{"formula": "GeSi2C3", "sg": "I-4m2", "case": "on the lattice of PbSi2C3", "xc": "PBE0@PBE", "calculated E_g [eV]": 2.86}
{"formula": "α-Ga", "xc": "PBEsol", "remark": "doubtful", "length of lattice vector b [Å]": 7.575, "observed": "a = 4.511, b = 7.645, c = 4.517 Å (diffraction, on the paper's own axes)"}
{"formula": "trigonal Cd6SeTe5", "sg": "P3m1, No. 156", "xc": "Stillinger-Weber (force field)", "cell volume per atom [Å³ per atom]": 32.9}
{"formula": "monoclinic Ti4NbN5", "sg": "C2/m, No. 12", "xc": "GFN1-xTB (tight binding)", "bulk elastic modulus [GPa]": 238}
{"formula": "tetragonal PbZnO2", "sg": "P4mm, No. 99", "case": "uniaxially strained by +1.2% along [110]", "xc": "rev-vdW-DF2", "average lateral strain [%]": -0.562}
{"formula": "rhombohedral Ge7SeTe6", "sg": "R3, No. 146", "case": "-1.2% (0001) biaxial strain", "xc": "PBEsol", "calculated minimum direct band gap [eV]": 0.476}
{"formula": "orthorhombic IrCoAl4", "sg": "Cmmm, No. 65", "case": "uniaxial [100] strain of +1.5%, laterally clamped", "xc": "PBE", "calculated E_g [eV]": 0.00}
{"formula": "monoclinic AgCu3Ni2Sn2", "sg": "Pm, No. 6", "xc": "PBEsol", "minimum first-shell distance around Ni [Å]": 2.601, "first-shell Ni bond distance (max.) [Å]": 2.924}
{"formula": "LaFe2SbO6", "sg": "R32", "case": "on the lattice of LaSc2SbO6", "xc": "PBE", "total magnetic moment per atom [μB/atom]": 0.88}
{"formula": "tetragonal Cu3Se2", "sg": "P4mm, No. 99", "xc": "r²SCAN", "average DOS within approximately ±0.2 eV of the Fermi level [states/eV per atom]": 0.519}
{"formula": "VMo4", "sg": "Fmmm", "case": "-3% uniaxial strain along [100]", "xc": "PET-OMAD-S (machine-learned potential)", "cell volume per atom [Å³ per atom]": 14.7}
{"formula": "monoclinic Ge3Si13", "sg": "Cm, No. 8", "xc": "PBE", "harmonic mean of the directional hole effective masses [m_0]": 0.185}
{"formula": "3C-SiC", "sg": "F-43m", "case": "-3% biaxial strain in the (110) plane", "xc": "PBEsol+D3(BJ)", "cell volume per atom [Å³ per atom]": 9.7, "observed": "unstrained SiC (F-43m): volume = 10.35 Å³/atom (diffraction)"}
{"formula": "SnSb2Te4", "case": "sheet, +1.2% biaxial strain in its plane", "xc": "r²SCAN", "VBM depth below vacuum [eV]": 5.16}
{"formula": "cubic HgF2", "sg": "Fm-3m, No. 225", "case": "under an applied pressure of 2.5 GPa", "xc": "PBE+D3(BJ)", "remark": "doubtful", "relative permittivity ε_r (electronic contribution, averaged over directions)": 3.814, "isotropically averaged refractive index n(λ → ∞)": 1.953}
{"formula": "cubic IrBi3", "sg": "Im-3, No. 204", "xc": "WC", "average DOS within approximately ±0.4 eV of the Fermi level [states/eV per atom]": 0.348}